{"formula": "GaTaHf", "sg": "Ima2", "xc": "DFT-r2SCAN", "formation energy [eV per atom]": -0.40}
{"formula": "rock-salt AlN", "case": "+0.8% uniaxial strain along [111]", "xc": "DFT-r2SCAN", "volume [Å³ per atom]": 8.3, "experimental value": "unstrained AlN (P63mc): volume = 10.43 Å³/atom (diffraction)"}
{"formula": "PtSrGe₃", "sg": "I4mm", "case": "+1.2% uniaxial strain along [001]", "xc": "r2SCAN+SOC", "volume [Å³ per atom]": 20.6}
{"formula": "stannite SnCdCu₂S₄", "sg": "I4̄2m", "case": "-1.2% uniaxial strain along [001]", "xc": "DFT-r2SCAN", "lattice constant a [Å]": 5.608, "lattice constant c [Å]": 10.75, "density [g/cm³]": 4.777, "mean distance to the nearest neighbour [Å]": 2.355, "shortest distance from Cu to its first shell of neighbours [Å]": 2.310, "longest distance from Cu to its first shell of neighbours [Å]": 2.310, "experimental value": "unstrained SnCdCu2S4 (tetragonal, I-42m): a = 5.581 Å, density = 4.77 g/cm³ (X-ray density)"}
{"formula": "Mo₄NbZr", "sg": "P3̄m1", "case": "on the lattice of WNbMo4", "xc": "PET-OMat-S (machine-learned potential)", "remark": "without LO-TO splitting", "highest zone-center phonon [cm⁻¹]": 284}
{"formula": "Ga₂MgSe₄", "sg": "R3̄m", "xc": "PET-OMat-S+D3(BJ) (machine-learned potential)", "shear modulus (Hill average) [GPa]": 12.00, "Young's modulus (Hill average) [GPa]": 31.81, "elastic constant C11 [GPa]": 83.51, "elastic constant C12 [GPa]": 34.20, "elastic constant C13 [GPa]": 9.12, "elastic constant C33 [GPa]": 35.94}
{"formula": "Zr₂HfO₆", "sg": "Cm", "xc": "DFT-r2SCAN", "lowest optical phonon at the zone centre (negative if imaginary) [cm⁻¹]": 102.7, "mean electronic relative permittivity": 4.217, "long-wavelength refractive index (mean over directions)": 2.053}
{"formula": "Zr₂Hg₃Cs₂S₈", "sg": "P1̄", "xc": "DFT-r2SCAN", "lowest optical phonon at the zone centre (negative if imaginary) [cm⁻¹]": 13.85}
{"formula": "PdSrF₆", "sg": "Fm3̄m", "xc": "DFT-HSE06", "Poisson's ratio (Hill average)": 0.336}
{"formula": "TiLi₂Se₃", "sg": "Imm2", "xc": "MACE-MPA-0 (machine-learned potential)", "remark": "without LO-TO splitting", "highest zone-center phonon [cm⁻¹]": 339}
{"formula": "L12 Ni₃Pt", "case": "+1.5% biaxial strain in the (001) plane", "xc": "DFT-r2SCAN", "volume [Å³ per atom]": 12.0}
{"formula": "Mo₅Lu", "sg": "P4/mmm", "case": "-0.5% uniaxial strain along [100]", "xc": "DFT-HSE06", "density of states within about 0.2 eV of the Fermi level [states/eV per atom]": 0.621, "energy relative to the unstrained cell [meV/atom]": 0.419, "uniaxial stress, positive in tension [GPa]": -1.570}
{"formula": "Au₂KCs₃AsP", "sg": "Pm", "case": "+2% biaxial strain in the (001) plane, other dimensions held", "xc": "DFT-PBEsol", "remark": "doubtful", "mean electronic relative permittivity": 7.299, "long-wavelength refractive index (mean over directions)": 2.702}
{"formula": "ScTiRuFe", "sg": "F-43m", "xc": "AM05", "magnetic moment [μB per atom]": 0.04}
{"formula": "Ga₃PSb₂", "sg": "P3m1", "xc": "DFT (LDA)", "lowest optical phonon at the zone centre (negative if imaginary) [cm⁻¹]": 41.64}
{"formula": "BaRbF₃", "sg": "R3c", "xc": "PET-MAD-S 1.6 (machine-learned potential)", "shear modulus (Hill average) [GPa]": 10.67, "Young's modulus (Hill average) [GPa]": 28.63, "elastic constant C11 [GPa]": 56.18, "elastic constant C12 [GPa]": 33.09, "elastic constant C13 [GPa]": 23.72, "elastic constant C33 [GPa]": 27.18}
{"formula": "MoTaSi₂", "sg": "Pmm2", "xc": "DFT-PBEsol", "formation energy [eV per atom]": -0.32}
{"formula": "SnPb₃STe₃", "sg": "R3m", "case": "-2% uniaxial strain along [0001]", "xc": "DFT-HSE06", "calculated smallest direct gap [eV]": 0.751, "energy relative to the unstrained cell [meV/atom]": 1.389, "uniaxial stress, positive in tension [GPa]": -0.768}
{"formula": "VScF₆", "sg": "Fm3̄m", "xc": "vdW-DF-cx", "density of states within about 0.4 eV of the Fermi level [states/eV per atom]": 0.490, "spin polarisation near the Fermi level [%]": 100, "largest spin moment on one atom [μB]": 1.804}
{"formula": "SiGe", "sg": "P-6m2", "case": "+3.6% shear strain between [0001] and [11-20]", "xc": "DFT (LDA)", "lowest optical phonon at the zone centre (negative if imaginary) [cm⁻¹]": 61.07}
{"formula": "AgKH₂F₄", "sg": "I422", "xc": "mBEEF", "remark": "doubtful", "hole mass (harmonic mean over directions) [m_e]": 4.218}
{"formula": "PbCdSTe", "sg": "Cm", "xc": "DFT-PBEsol", "formation energy [eV per atom]": -0.39}
{"formula": "SrPd2SiP", "sg": "I4mm", "xc": "DFT-HSE06", "lowest optical phonon at the zone centre (negative if imaginary) [cm⁻¹]": 95.20}
{"formula": "ordered In₀.₆Al₀.₄Sb", "sg": "I4̄m2", "xc": "DFT-HSE06", "calculated band gap [eV]": 0.96}